DFT results

## ordered WS1.2Se0.8 in No. 8
r2SCAN+D3(BJ) results
theoretical E_g (direct): 1.841 eV

## BaO3 in No. 41, pressurized to 5 GPa
PBE0+SOC results
remark: without LO-TO splitting
highest optical phonon frequency at Γ: 988 1/cm

## BaTiP2O8 in P-3m1
LDA+U results
remark: doubtful
directional harmonic mean hole mass ⟨1/m_h*⟩⁻¹: 2.700 m0

## In2AlN3 in P3m1
N12 results
theoretical E_g (direct): 0.502 eV

## Ga2In2N5Y in No. 44
PET-MAD-S 1.6+D3(BJ) (machine-learned potential) results
volume per atom: 14.1 Å^3/atom

## ordered La3CuSi0.5Ge0.5Se7 in No. 143, uniaxially strained by -1.2% along [1-100]
r2SCAN0 results
theoretical electronic band gap: 3.34 eV

## NbW3O8 in R3m
rVV10 results
bulk modulus K: 108 GPa

## Cu2InLaO4 in No. 164, (0001) plane strained biaxially by +3%
OFR2 results
volume per atom: 16.4 Å^3/atom

## AuPt2Sn in No. 123
r2SCAN+rVV10 results
density of states N(E) averaged over approximately E_F ± 0.2 eV: 0.438 states/eV per atom
average Fermi velocity: 5.935 10⁵ m/s

## BaCl6Ir in No. 166
DFT (r2SCAN) results
volume per atom: 25.7 Å^3/atom

## Ca2PSb2 in No. 71
optB86b-vdW results
density of states N(E) averaged over approximately E_F ± 0.2 eV: 0.264 states/eV per atom

## CaInIrLa in No. 38
DFT-PBEsol results
formation energy from the elements: -0.48 eV/atom

## Cs2PdPt2Se4 in No. 69
MS2 results
directional harmonic mean hole mass ⟨1/m_h*⟩⁻¹: 1.084 m0

## As2Mo in No. 187
HSE12s results
volume per atom: 18.4 Å^3/atom
experiment: As2Mo (C2): volume 16.77 Å³/atom (diffraction)

## CdS2Sn in No. 12, (001) plane strained biaxially by +2.4%
N12 results
lowest ω_opt(Γ) (< 0 if imaginary): -50.89 1/cm

## wurtzite InSb, strained +3% in shear between [0001] and [1-100]
DFT-PBEsol results
elastic strain energy: 1.522 meV per atom
shear stress component: 0.474 GPa

## KRhSe2 in No. 166
DFT (r2SCAN) results
theoretical E_g (direct): 1.226 eV

## AcAgOSe in No. 129
MACE-MPA-0+D3(BJ) (machine-learned potential) results
C11: 153.8 GPa
C12: 56.15 GPa
C13: 59.77 GPa
C33: 100.2 GPa
C44: 40.71 GPa

## CuZnBi in F-43m, on the lattice of CuSnBi
DFT (r2SCAN) results
density of states N(E) averaged over approximately E_F ± 0.2 eV: 0.393 states/eV per atom
average Fermi velocity: 9.322 10⁵ m/s

## GaLaSi in No. 109
DFT (r2SCAN) results
volumetric mass density: 5.837 g cm⁻³
⟨d_NN⟩: 2.674 Å
unit cell dimension a: 4.330 Å
cell parameter along the c axis: 14.37 Å
average distance from the Ga site to its 3 nearest neighbors: 2.447 Å

## beta1-AlCu3
rev-vdW-DF2 results
volume per atom: 12.3 Å^3/atom

## scheelite GeHfO4, (001) plane strained biaxially by +2.4%
HSE06+BSE results
binding energy of the first direct exciton: 0.411 eV
n_BSE(589 nm): 2.131

## AgAu in Pmma
DFT (r2SCAN) results
bulk modulus K: 127 GPa

## CMoSiTi in No. 25
DFT (r2SCAN) results
formation energy from the elements: -0.23 eV/atom